Computed values

compound & space group & system & method & result & experiment \\
\hline
Li$_3$GaH$_6$ & No. 12 & - & PET-OMat-S (machine-learned potential) & lowest q = 0 optical phonon frequency ν$_{opt}$ (minus sign if imaginary) 173.0 cm⁻¹ & - \\
NbRuCu & I4mm & - & SG4 & lowest q = 0 optical phonon frequency ν$_{opt}$ (minus sign if imaginary) 174.1 cm⁻¹ & - \\
WRh$_3$ & No. 221 & - & DFT-HSE06 & lowest q = 0 optical phonon frequency ν$_{opt}$ (minus sign if imaginary) 88.13 cm⁻¹ & - \\
matlockite-type BaFBr & - & - & DFT-PBEsol & lowest q = 0 optical phonon frequency ν$_{opt}$ (minus sign if imaginary) 73.27 cm⁻¹; orientationally averaged electronic relative permittivity ε$_r$,∞ 3.360; n$_∞$ (orientational average) 1.833; extraordinary minus ordinary refractive index -0.024 & refractive index 1.738 (powder, at 589 nm, in the basal plane, grain immersion in white light) \\
Zr$_2$NbSb & No. 40 & - & PET-OMAD-S (machine-learned potential) & lowest q = 0 optical phonon frequency ν$_{opt}$ (minus sign if imaginary) 88.94 cm⁻¹ & - \\
2H delafossite CuGaO$_2$ & - & under uniaxial strain of +2% in the [0001] direction, other dimensions fixed & DFT-PBEsol & lowest q = 0 optical phonon frequency ν$_{opt}$ (minus sign if imaginary) 58.78 cm⁻¹; orientationally averaged electronic relative permittivity ε$_r$,∞ 5.995; n$_∞$ (orientational average) 2.448 & - \\
Cd$_2$HfZrN$_4$ & No. 10 & - & DFT-PBEsol & lowest q = 0 optical phonon frequency ν$_{opt}$ (minus sign if imaginary) 65.08 cm⁻¹; orientationally averaged electronic relative permittivity ε$_r$,∞ 9.894; n$_∞$ (orientational average) 3.145 & - \\
Al6MoO12 & R-3 & - & DFT-PBEsol & lowest q = 0 optical phonon frequency ν$_{opt}$ (minus sign if imaginary) 197.8 cm⁻¹; orientationally averaged electronic relative permittivity ε$_r$,∞ 4.731; n$_∞$ (orientational average) 2.175; extraordinary minus ordinary refractive index -0.040 & - \\
CrCo$_3$S$_6$ & No. 148 & - & MACE-MPA-0 (machine-learned potential) & lowest q = 0 optical phonon frequency ν$_{opt}$ (minus sign if imaginary) 136.5 cm⁻¹ & - \\
KNaLiNiO$_2$ & No. 119 & - & DFT-r2SCAN & lowest q = 0 optical phonon frequency ν$_{opt}$ (minus sign if imaginary) -600.3 cm⁻¹ & - \\
Cd$_2$SnSiP$_4$ & No. 82 & - & PET-OMAD-S (machine-learned potential) & lowest q = 0 optical phonon frequency ν$_{opt}$ (minus sign if imaginary) 58.74 cm⁻¹ & - \\
Pb$_2$ZrTiO$_6$ & No. 25 & +1.5% (001) biaxial strain, out-of-plane dimension fixed & DFT-PBEsol & lowest q = 0 optical phonon frequency ν$_{opt}$ (minus sign if imaginary) -69.48 cm⁻¹; orientationally averaged electronic relative permittivity ε$_r$,∞ 6.440; n$_∞$ (orientational average) 2.538 & PbZr0.5Ti0.5O3 (alloy, P4mm): refractive index 2.54 (film, ellipsometry at 633 nm); PbZr0.5Ti0.5O3 (perovskite, P4mm): electronic permittivity 5.64 (film, spectroscopic ellipsometry) \\
ZnZr$_4$In$_5$ & No. 123 & - & DFT-PBEsol & lowest q = 0 optical phonon frequency ν$_{opt}$ (minus sign if imaginary) 34.72 cm⁻¹ & - \\
Pt$_4$Rh$_2$NiAl$_7$ & No. 12 & - & PET-OMat-S (machine-learned potential) & lowest q = 0 optical phonon frequency ν$_{opt}$ (minus sign if imaginary) 64.89 cm⁻¹ & - \\
SrRuS3 & Pnma & - & MACE-MPA-0 (machine-learned potential) & lowest q = 0 optical phonon frequency ν$_{opt}$ (minus sign if imaginary) -105.3 cm⁻¹ & - \\
InAl$_2$Sb$_3$ & No. 44 & - & DFT (LDA) & lowest q = 0 optical phonon frequency ν$_{opt}$ (minus sign if imaginary) 49.99 cm⁻¹ & - \\